First-principles data

| Compound | Space group | System | Method | Remark | Result | measured |
|---|---|---|---|---|---|---|
| Na2TlBiI6 | R3 | neutral Na vacancy (site 2 of 2), 30-atom cell | DFT-PBEsol | doubtful: the moment doesn't fit the electron count, so bands are partly filled on this k-mesh | theoretical max. energy gap near EF 1.778 eV; theoretical gap between the highest occupied and lowest unoccupied levels 0.000 eV | - |
| ZnBi2MnO6 (zinc bismuth manganese oxide) | R3 | - | DFT-HSE06 | - | theoretical max. energy gap near EF 2.251 eV; theoretical gap between the highest occupied and lowest unoccupied levels 2.251 eV; max. atomic spin moment ms 2.731 μ_B | - |
| wurtzite InP | P63mc | Re substituting for In, 1 in 18 | DFT-HSE06 | - | theoretical max. energy gap near EF 0.958 eV; theoretical gap between the highest occupied and lowest unoccupied levels 0.958 eV | InP (P63mc): band gap = 1.42 eV (nanostructure, 300 K, photoluminescence) |
| β-aluminium titanate | Cmcm | Te-on-Al substitution (TeAl), 1-in-12 replacement | r2SCAN+rVV10 | - | theoretical max. energy gap near EF 1.974 eV; theoretical gap between the highest occupied and lowest unoccupied levels 0.130 eV | - |
| Cd2HgSe2Te | Imm2 | - | DFT-r2SCAN | - | theoretical max. energy gap near EF 0.307 eV; theoretical gap between the highest occupied and lowest unoccupied levels 0.307 eV | - |
| NiBi2F8 (nickel bismuth fluoride) | - | Hf-on-Bi substitution (HfBi) in a sheet, 1-in-6 replacement | DFT-HSE06 | not the ground state; doubtful | theoretical max. energy gap near EF 1.395 eV | - |
| chalcopyrite silver gallium telluride | - | Nb-on-Ag substitution (NbAg), Nb doping level: 12.5% | HSE03 | - | theoretical max. energy gap near EF 0.590 eV; theoretical gap between the highest occupied and lowest unoccupied levels 0.000 eV | undoped AgGaTe2 (I-42d): band gap = 1.32 eV |
| Bi2CuO4 (copper bismuthate) | P4/ncc | Cl-on-O substitution (ClO), 1-in-16 replacement | DFT-HSE06 | not the ground state; doubtful | theoretical max. energy gap near EF 1.174 eV | undoped Bi2CuO4 (P4/ncc): optical gap = 1.76 eV (UV-vis absorption edge) |
| Li5CuO4 | C2/m | Ag substituting for Cu, 1 in 7 | PBE0 | - | theoretical max. energy gap near EF 3.519 eV; theoretical gap between the highest occupied and lowest unoccupied levels 3.519 eV | - |
| chalcopyrite copper gallium selenide | - | Hf-on-Ga substitution (HfGa), Hf doping level: 12.5% | DFT-PBEsol | doubtful: the moment doesn't fit the electron count, so bands are partly filled on this k-mesh | theoretical max. energy gap near EF 0.305 eV; theoretical gap between the highest occupied and lowest unoccupied levels 0.000 eV | undoped CuGaSe2 (chalcopyrite, I-42d): band gap = 1.7 eV (298 K) |
| YScIn2N4 (yttrium scandium indium nitride) | P2/m | neutral antisite Y on the Sc sublattice (YSc), supercell size: 32 atoms | DFT-HSE06 | - | theoretical max. energy gap near EF 2.949 eV; theoretical gap between the highest occupied and lowest unoccupied levels 2.949 eV | - |
| Mg3VO4 (magnesium vanadium oxide) | Pm-3m | neutral antisite vanadium on the Mg sublattice, supercell size: 32 atoms | DFT-r2SCAN | - | theoretical max. energy gap near EF 1.370 eV; theoretical gap between the highest occupied and lowest unoccupied levels 1.370 eV | - |